DFT results

formula & space group & case & method & remark & result & observed \\
\hline
La4As2SSe2 & C2/m & +2% uniaxial strain along [010], other dimensions held & HSE06 hybrid DFT & - & calculated band gap 0.00 eV & - \\
MnV5B8 & C2 & under biaxial strain of -1.5% in the (100) plane & GGA-PBEsol & - & net moment 0.00 μB/atom & - \\
CdAg4As2 & R-3m & - & r2SCAN meta-GGA & - & volume 18.9 Å³/atom & - \\
Ag4WO5 & I4/m & under biaxial strain of -1% in the (001) plane & PET-OMat-S (machine-learned potential) & - & volume 14.5 Å³/atom & - \\
In2ZrSe3 & P2_1/m & +2.4% biaxial strain parallel to (010), zero out-of-plane strain & DFT-LDA & doubtful: the gap is so narrow that the bands may be crossed or inverted & calculated band gap 0.10 eV & - \\
WCu12 & Im-3 & - & optB88-vdW & - & density of states within about 0.4 eV of the Fermi level 0.516 states/eV per atom & - \\
LiAgC2N2 & R-3m & - & r2SCAN meta-GGA & - & volume 14.1 Å³/atom & - \\
LaGaO3 & Imma & - & r2SCAN meta-GGA & - & elastic Debye temperature 441.2 K & - \\
TaW7 & P4/mmm & - & N12 & - & volume 15.9 Å³/atom & - \\
Rh4Zn3As & I4/mmm & in the Rh4Zn3Sb lattice & HSE06 hybrid DFT & - & calculated band gap 0.00 eV & - \\
ZnInPTe & R3m & in the ZnInPSe lattice & r2SCAN meta-GGA & - & calculated band gap 1.36 eV & - \\
NaLiZnS2 & P3m1 & +1.5% biaxial strain parallel to (0001), zero out-of-plane strain & HSE12 & - & calculated band gap 3.26 eV & unstrained NaLiZnS2 (alloy, P-3m1): band gap 3.41 eV (UV-Vis transmission) \\
TiSiC2 & P6_3mc & ε_[11-20] = +1.5%, uniaxial & GGA-PBEsol & - & hole mass (harmonic mean over directions) 1.513 m_e & - \\
BaNbP2O8 & P-3m1 & - & LAK & - & calculated band gap 0.00 eV & - \\
Mn2HfWO8 & Cmmm & - & r2SCAN meta-GGA & doubtful & mean electron mass 1.51 m_e & - \\
Sc2LiAgTe4 & Ima2 & - & HSE06 hybrid DFT & - & volume 26.7 Å³/atom & - \\